First-principles data

formula  symmetry  system  method  atomic volume [Å3/atom]  measured
C2H8N2  P21/c  -  rVV10  6.9  volume 7.19 Å³/atom (296 K, diffraction)
L12 Fe3Ga  Pm-3m, No. 221  -0.75% uniaxial strain along [111]  DFT-PBEsol  11.6  unstrained Fe3Ga (Pm-3m): volume 12.67 Å³/atom (diffraction)
HfSi3C4  Amm2, No. 38  Imm2 order with 42% unlike pairs  DFT-HSE06  11.6  -
SnGeO3  Cmcm  -  MACE-MPA-0 (machine-learned potential)  14.5  -
Nb5Pb intermetallic  Cmmm, No. 65  +0.5% biaxial strain in the (010) plane  DFT-HSE06  18.7  -
VZrCN  R3m, No. 160  -0.5% uniaxial strain along [0001]  DFT-r2SCAN  10.6  -
Ta2Co3NiSi4 (tantalum cobalt nickel silicide)  P-4m2, No. 115  -  PET-OMat-S (machine-learned potential)  12.8  -
CaScSb2  I4/mmm  +3.6% biaxial strain in the (001) plane  DFT-HSE06  30.0  -
MgWN2  P63/mmc  +1% biaxial strain in the (0001) plane  DFT-r2SCAN  9.9  -
Ag2ZnSnSeTe3  Cm, No. 8  -  MACE-MPA-0 (machine-learned potential)  31.6  -
Sn3HfO8 (tin hafnium oxide)  C222, No. 21  -  SevenNet-l3i5+D3(BJ) (machine-learned potential)  14.0  -
TaMoAuAl5 intermetallic  Pmm2, No. 25  -  DFT-r2SCAN  15.5  -
YGaN2 (yttrium gallium nitride)  R-3m, No. 166  -  DFT (LDA)  11.5  -
Bi2OS2  P4/nmm, No. 129  -  rev-vdW-DF2  22.0  -
LiAlSe2 (lithium aluminum selenide)  Pmm2, No. 25  -  DFT-r2SCAN  22.8  -
Ta5Os  P4/mmm  -  MACE-MPA-0 (machine-learned potential)  17.5  -
MnPt2Pd8 intermetallic  C2/m, No. 12  spins alternating (001) planes  DFT-PBEsol  14.5  -
CuPN2  I-42d  -  DFT-r2SCAN  9.5  -
fcc Ar  -  -  HSE06+D3  43.6  -
Ga4PBi3  P-43m, No. 215  -  SCAN  28.5  -
Ti4GaSn intermetallic  P-6m2, No. 187  -  vdW-DF3-opt1  16.8  -
Pt7Ni4 intermetallic  P-1, No. 2  -  EAM (force field)  13.3  -
Ga3Sc2In2N7 (gallium scandium indium nitride)  I4/mmm, No. 139  -  PET-OMat-S (machine-learned potential)  11.4  -
Sc2FeGaC (scandium iron gallium carbide)  P4/mmm, No. 123  -  HISS  14.6  -